Calculated properties

Measurements on PtSi (Pnma) find a formation enthalpy of -120 kJ/mol (298.15 K). At the rev-vdW-DF2 level, MnP-type platinum silicide (remark: doubtful: it includes the strain energy of another functional's geometry) shows a ΔH_f of -0.61 eV per atom.
In experiments on Cs2SnBr2I4 (alloy, Fm-3m), the optical gap is 1.4 eV (film, UV-vis-NIR absorption edge). According to DFT (PBE), Cs2SnBr2I4 [Imm2] has a calculated band gap of 0.51 eV.
At the optB88-vdW level, a sheet of WSTe [R3m] (1 layer) shows a cleavage energy of 0.50 J m⁻².
According to PET-OMat-S (machine-learned potential), the W_Zr defect in rock salt zirconium carbide [Fm-3m] (1-in-16 replacement) has a substitution energy E_sub of 1.64 eV.
At the PBE+rVV10L level, C49 hafnium disilicide shows an average DOS within approximately ±0.4 eV of the Fermi level of 0.247 states/eV per atom.
At the DFT (LDA) level, Mn2PtNi [Pmmm] (remark: doubtful; without LO-TO splitting) shows a highest Γ-point phonon frequency of 295 1/cm.
At the DFT (PBEsol) level, a sheet of MgGeTi2O6 (remark: doubtful) shows an electron affinity χ of 4.17 eV.
At the DFT (PBE) level, a slab model of the (110) surface of NiZn (about 12 Å thick, with silver in place of the outermost zinc) shows a work function Φ of 4.66 eV.
According to HSE06@PBE, rhombohedral germanium telluride has a calculated minimum direct band gap of 0.743 eV.
According to hybrid DFT (HSE06), the Te_Br defect in RbSn2AsBr2 [P-6m2] (1-in-8 replacement) has a calculated HOMO-LUMO gap of 0.000 eV.
According to DFT (LDA), a 2D sheet of 3R-tantalum disulfide (1-layer slab) has an average DOS within approximately ±0.2 eV of the Fermi level of 0.754 states/eV per atom.
According to DFT (PBEsol), the B_Ga defect in luzonite Al0.25Ga0.75As (1-in-12 replacement) has a substitution energy E_sub of 1.42 eV.
According to optB88-vdW, a neutral Al vacancy in a sheet of AlN (32-atom cell) has a work function Φ of 5.25 eV.
At the DFT (PBEsol) level, a neutral Si vacancy in Ti2SiGe [Pmmm] (32-atom cell, from the pure elements) (remark: doubtful: it includes the strain energy of another functional's geometry) shows a ΔE_f of 2.16 eV.
According to DFT (LDA), Hf2CO [R-3m] (remark: doubtful: it includes the strain energy of another functional's geometry) has a ΔH_f of -2.09 eV per atom.
According to DFT (r2SCAN), an ordered PtGe0.5Si0.5(1 0 0) slab [Pmma] (film thickness 9.8 Å) has a calculated band gap of 0.00 eV.
At the rev-vdW-DF2 level, a sheet of ScSb3Se2Te4 [Pm] (2 layers) (remark: doubtful) shows a VBM depth below vacuum of 5.59 eV.
According to MACE-MPA-0 (machine-learned potential), Pt2NiCu9 [P4/mmm] has a polycrystalline shear modulus in the Voigt-Reuss-Hill approximation of 58.16 GPa, an E_VRH of 154.8 GPa, a c11 of 194.6 GPa, a c12 of 131.0 GPa, a c13 of 133.8 GPa and a c33 of 188.3 GPa.
At the WC level, Ti2Nb2Co3Ru [Fmmm] shows a net magnetic moment μ of 0.51 Bohr magnetons per atom.
At the DFT (PBEsol) level, a L12 PtNi3(1 1 1) slab [Pm-3m] (film thickness 8.4 Å) (remark: doubtful: it includes the strain energy of another functional's geometry) shows a γ_surf of 2.14 J m⁻².
At the optB86b-vdW level, a CoCuAl3(11-20) slab [P3m1] (film thickness 4.0 Å) shows a work function Φ of 4.64 eV.
At the DFT (LDA) level, a 2D sheet of TiSnSe4 [P2/m] (thickness of 2 layers) shows a work function Φ of 5.90 eV.
At the DFT (PBE) level, TaNbW6Si6Ge2 [Fmm2] shows an average DOS within approximately ±0.4 eV of the Fermi level of 0.594 states/eV per atom and an E_mix (ref. TaW3Si3Ge and NbW3Si3Ge, both Pmm2) of 0.022 meV atom⁻¹.
According to LAK, a Mg5ZnO6(0 1 0) slab [Cmmm] (film thickness 12.7 Å) has a calculated band gap of 2.96 eV.
At the PBE+D4 level, In3GaC6N12 [R3] (remark: doubtful: it includes the strain energy of another functional's geometry) shows an E_mix (ref. Ga2C3N6 and In2C3N6, both R-3c) of 7.977 meV atom⁻¹.
According to DFT (LDA), a GeSc2Se2Te2(0 1 0) slab [Imm2] (film thickness 8.6 Å) has a calculated minimum direct band gap of 0.665 eV.
According to DFT (r2SCAN), TaNbW2Te8 [Pm] (remark: doubtful: it includes the strain energy of another functional's geometry) has an E_mix (ref. NbWTe4 and TaWTe4, both Pmn21) of 0.201 meV atom⁻¹.
At the DFT (LDA) level, the Nb_Mo defect (site 2 of 2) in a sheet of WMo2ReS8 (doped with 25% niobium) shows an average DOS within approximately ±0.4 eV of the Fermi level of 0.128 states/eV per atom.
According to DFT (r2SCAN), the neutral V_C defect in anti-CdI2-type tantalum hemicarbide (carbon-rich, 27 atoms/cell) (remark: doubtful) has a ΔE_f of 3.34 eV.
At the DFT (r2SCAN) level, a 2D sheet of WSSe [R3m] (thickness of 2 layers) (remark: doubtful) shows an electron band mass of 0.63 m_0.
Experimentally, undoped ZnTe (F-43m) has a band gap of 2.26 eV (298 K). At the HSE06@PBE level, the neutral V_Te defect in zinc telluride (ZnTe) [P6_222] (calculated in a cell of 24 atoms) shows a calculated max. energy gap near E_F of 1.060 eV and a calculated HOMO-LUMO gap of 1.060 eV.
According to DFT (PBEsol), a neutral Ge vacancy in Si2GeSn [R3m] (28-atom cell, from the pure elements) (remark: doubtful: it includes the strain energy of another functional's geometry) has a ΔE_f of 0.88 eV.